First-principles data

With rev-vdW-DF2, we obtain for HfTi3Mo2Pt2 [I4mm] a cell volume per atom of 16 Å3/atom.

Calculations on trigonal ZnWF<sub>6</sub> [P312] with MS-PBEl (remark: doubtful: a missing or small moment may come from starting with too little spin, or none) yield a formation enthalpy of -2.0 eV atom⁻¹.

With r²SCAN+D3(BJ), we obtain for AsPO4 [Cmcm] (remark: without LO-TO splitting) a maximum zone-center phonon frequency (no LO-TO splitting) of 1094 1/cm.

Calculations on monoclinic Zn<sub>4</sub>S<sub>2</sub>SeTe [Pm] (+1.6% [100] uniaxial strain, lateral dimensions fixed) with r2SCAN yield a softest optical mode frequency at q = 0 (negative if unstable) of 51.41 1/cm, an average ε<sub>∞</sub> of 6.269 and an orientationally averaged refractive index in the long-wavelength limit of 2.504.

With PBEsol, we obtain for Sn8PbSi [I-4] (on the lattice of Sn8GeSi) a softest optical mode frequency at q = 0 (negative if unstable) of 38.75 1/cm.

Calculations on SrFeF6 [R-3] with SOGGA11 yield a calculated band-gap energy of 0.0 eV.

With rev-vdW-DF2, we obtain for tetragonal CaPd<sub>3</sub>B [P4mm] ([001], [110] shear strain component = +4.5%) a density of states within about 0.2 eV of the Fermi energy of 0.377 states/eV per atom, a strain energy of 0.970 meV atom⁻¹ and a stress in shear of 0.448 GPa.

With r²SCAN+rVV10, we obtain for 2H-VSe<sub>2</sub> an a-axis length of 3.333 Å, a cell length c of 12.86 Å, a ρ<sub>calc</sub> of 5.608 g cm⁻³ and a mean nearest-neighbour distance of 2.492 Å.

Calculations on Ta5Si [R-3m] with OFR2 yield a density of states within about 0.2 eV of the Fermi energy of 0.787 states/eV per atom.

Calculations on orthorhombic CuCN<sub>2</sub> [Cmcm] with PBEsol (remark: doubtful: the cells may be in different spin or electronic states, so their differences needn't come from the stated change) yield a highest Γ-point phonon frequency of the simulation cell of 1943 1/cm.

With r2SCAN, we obtain for orthorhombic BaCd<sub>3</sub>O<sub>4</sub> [Cmmm] a formation enthalpy of -1.4 eV atom⁻¹.

With mBEEF, we obtain for tetragonal Hf<sub>2</sub>SnSb<sub>3</sub> [P-4m2] a density of states within about 0.2 eV of the Fermi energy of 0.322 states/eV per atom.

With LDA, we obtain for tetragonal NbRhAg<sub>2</sub> [P4/mmm] a formation enthalpy of 0.1 eV atom⁻¹.

With vdW-DF3-opt1, we obtain for tetragonal InSb [P4/nmm] (remark: without LO-TO splitting) a maximum zone-center phonon frequency (no LO-TO splitting) of 143 1/cm. Measurements on InSb (F-43m) find a highest zone-centre phonon of 179.5 cm⁻¹ (300 K, THz-TDS and far-FTIR reflectivity).

With r²SCAN+rVV10, we obtain for Ti3ReNi2 [P4/mmm] (-1.5% uniaxial strain along [100]) a calculated band-gap energy of 0.0 eV.

Calculations on cubic Ba<sub>2</sub>TlVO<sub>6</sub> [Fm-3m] with PBE0 yield a calculated direct gap E<sub>g</sub>,dir of 3.670 eV.

With r2SCAN, we obtain for CsRbK2Cd4As4 [C2/m] (+1.2% uniaxial strain along [001]) a strain energy of 1.001 meV atom⁻¹ and a stress along the uniaxial loading direction (positive for tension) of 0.842 GPa.

Calculations on hexagonal CrSi<sub>2</sub> (+3% axial strain in the [11-20] direction) with PBEsol yield a calculated direct gap E<sub>g</sub>,dir of 0.455 eV. As measured, unstrained CrSi2 (P6222) has a smallest direct gap of 0.67 eV (optical absorption).

Calculations on orthorhombic WRuIrRh [Pmmm] with HSE06 (remark: without LO-TO splitting) yield a maximum zone-center phonon frequency (no LO-TO splitting) of 224 1/cm.

Calculations on orthorhombic HfPSe [Immm] with PBEsol yield a B<sub>0</sub> of 123 GPa.

With optB86b-vdW, we obtain for monoclinic Al<sub>2</sub>P [C2/m] a calculated band-gap energy of 0.0 eV.

Calculations on ScAlO3 [R3c] with SG4 yield a directional harmonic mean hole mass ⟨1/m<sub>h</sub>*⟩⁻¹ of 1.087 m₀.

Calculations on rock-salt GaN [Fm-3m] ((111) biaxial strain, ε = -2%) with LDA yield a softest optical mode frequency at q = 0 (negative if unstable) of 285.0 1/cm.

With HISS, we obtain for hexagonal Ni<sub>3</sub>CuSn<sub>2</sub> [P6/mmm] a density of states within about 0.2 eV of the Fermi energy of 0.301 states/eV per atom.

Calculations on tetragonal KAgTe [P4/nmm] with LDA yield a formation enthalpy of -0.6 eV atom⁻¹.

With PBEsol, we obtain for hexagonal AuRh [P-6m2] a density of states within about 0.2 eV of the Fermi energy of 1.535 states/eV per atom, a mean Fermi velocity ⟨v<sub>F</sub>⟩ of 2.909 10⁵ m/s, a spin polarisation near the Fermi level of -29.29 %, a maximum spin magnetic moment on a single atom of 0.465 μ_B, a direction-averaged ω<sub>p</sub> of 6.156 eV and a ħω_p,ab of 6.252 eV.

With PET-MAD-S 1.6+D3(BJ) (machine-learned potential), we obtain for monoclinic Hf<sub>2</sub>S<sub>3</sub>Se [Pm] ((100) biaxial strain, ε = -2.25%) a strain energy of 11.59 meV atom⁻¹ and an avg. in-plane stress (+ = tension) of -3.692 GPa.

With MS-B86bl, we obtain for orthorhombic TiW [Amm2] a density of states within about 0.2 eV of the Fermi energy of 1.073 states/eV per atom.

With mBEEF, we obtain for cubic Mo<sub>3</sub>Zn [Pm-3n] (remark: doubtful: the average over energy may be far from the value at the Fermi level itself, and can even change the other way) a density of states within about 0.2 eV of the Fermi energy of 0.620 states/eV per atom.

Calculations on monoclinic Zn<sub>6</sub>S<sub>3</sub>TeSe<sub>2</sub> [C2] with r2SCAN yield an average ε<sub>∞</sub> of 6.192 and an orientationally averaged refractive index in the long-wavelength limit of 2.488.

With PET-OMAD-S (machine-learned potential), we obtain for orthorhombic W<sub>3</sub>Zn<sub>2</sub>CdIn<sub>6</sub> [Fmmm] (remark: without LO-TO splitting) a maximum zone-center phonon frequency (no LO-TO splitting) of 217 1/cm.

With HISS, we obtain for cubic Ti<sub>3</sub>Si [Pm-3n] (in the unit cell of V<sub>3</sub>Si) a density of states within about 0.2 eV of the Fermi energy of 0.839 states/eV per atom.